DFT results

According to HSE06, tetragonal ScMnC2 (P4/nmm, #129) has a DOS near EF (about ±0.2 eV) of 0.299 states/eV per atom, a degree of spin polarisation around EF of -27.01 % and a largest local magnetic moment (spin contribution) of 3.388 Bohr magnetons. At the MACE-MPA-0 (machine-learned potential) level, cubic Pd4CuIn (F-43m, #216) (remark: without LO-TO splitting) shows a highest Γ-point phonon frequency of 300 1/cm. At the BEEF-vdW level, monoclinic Ag3SbO4 (C2/c, #15) shows a DOS near EF (about ±0.4 eV) of 0.274 states/eV per atom. According to r2SCAN+rVV10, rhombohedral MnAl2TiO6 (R3, #146) (+1% (0001) biaxial strain) (remark: not the ground state) has a cell volume per atom of 9.5 A^3/atom. At the HSE06 level, Ag2In2GaSn3 (C222) (remark: doubtful: it relaxed to a cell whose proportions differ from the given one's by over 8%) shows a theoretical bandgap energy of 0.00 eV. According to PBEsol, TaPt6Sn (P4/mmm) has a bulk elastic modulus of 246 GPa. According to HISS, triclinic ZrTi3B2 (P1, #1) (ordered, space group P1, 41% unlike pairs) has a DOS near EF (about ±0.4 eV) of 0.435 states/eV per atom. At the MACE-MPA-0 (machine-learned potential) level, monoclinic Y2Si2Se7 (C2/m, #12) shows a cell volume per atom of 29.3 A^3/atom. At the B3LYP level, Cs2ReF6 (P-3m1) (+1.5% biaxial strain in the (0001) plane) shows a total magnetic moment per atom of 0.33 μB/atom. At the PBEsol level, VTi2Si3C6 (P3m1) (at 2 GPa) shows a DOS near EF (about ±0.4 eV) of 0.301 states/eV per atom. At the rev-vdW-DF2 level, HfZr2S3Se3 (R3) (-1.5% uniaxial strain along [11-20]) shows a cell volume per atom of 23.4 A^3/atom. According to HSE06, cubic Li3GaN2 (Ia-3, #206) (-3% biaxial (110) strain at constant perpendicular cell length) has a theoretical bandgap energy of 3.73 eV. When unstrained Li3GaN2 (Ia-3) is measured, the optical gap is 4.15 eV (optical absorbance). According to HSE06, orthorhombic La4NiO8 (Cmmm, #65) (applied [010]–[001] shear of +4.5%) has a theoretical Eg (direct) of 2.323 eV. According to PBEsol+DMFT, Fe3Sn4 (C2/m) has a largest long-lived d-shell local moment in the paramagnetic state of 1.314 Bohr magnetons, a largest instantaneous d-shell moment m_inst of 2.091 Bohr magnetons and a quasi-particle mass in units of the bare band mass of 2.960. According to HSE06, rhombohedral Ta5CN4 (R-3m, #166) (at a pressure of 3 GPa) has a cell volume per atom of 10.6 A^3/atom. According to HSE06+BSE, Na2ZnBr4 (Cmmm) (+1% biaxial strain in the (001) plane) has a lowest direct exciton binding energy of 0.921 eV, an E_opt (first bright exciton) of 3.765 eV and a RI at 589 nm (incl. excitons) of 1.977. According to r2SCAN+D4+SOC, monoclinic Ba6Au3Sb2As (C2/m, #12) (C2/m ordered phase) (remark: doubtful: it includes the strain energy of another functional's geometry) has an E_form of -1.08 eV atom⁻¹. At the LDA level, cubic ScAgLi2 (Fm-3m, #225) shows a DOS near EF (about ±0.2 eV) of 1.335 states/eV per atom, an average electron speed at the Fermi level of 2.523 10⁵ m/s, a c11 of 54.87 GPa, a c12 of 66.34 GPa and a c44 of 22.76 GPa. At the MACE-MPA-0 (machine-learned potential) level, chalcostibite CuSbS2 (Pnma) (at 1.5 GPa) shows a cell volume per atom of 20.8 A^3/atom. As measured, CuSbS2 (Pnma) at ambient pressure has a volume of 20.69 Å³/atom (diffraction). According to r2SCAN, PuAl3 (R-3m) (remark: not the ground state) has a theoretical bandgap energy of 0.00 eV. According to HSE06, orthorhombic RbHg2ScTe4 (I222, #23) has an a of 7.311 Å, a lattice parameter b of 9.199 Å, a cell length c of 9.727 Å, a density of 5.290 g cm⁻³, a mean nearest-neighbor separation of 2.838 Å and a shortest center-to-vertex distance in the Hg coordination polyhedron of 2.657 Å. According to PBEsol+DMFT, hexagonal La3MnSb5 (P6_3/mcm, #193) (cell parameters taken from La3TiSb5) has a theoretical bandgap energy of 0.00 eV. According to PBEsol, tetragonal Ti6ZnSn (P4/mmm, #123) (-1.5% (001) biaxial strain) has a theoretical bandgap energy of 0.00 eV. According to MACE-MPA-0 (machine-learned potential), triclinic Ag5Cu2Au (P1, #1) has a bulk elastic modulus of 94 GPa.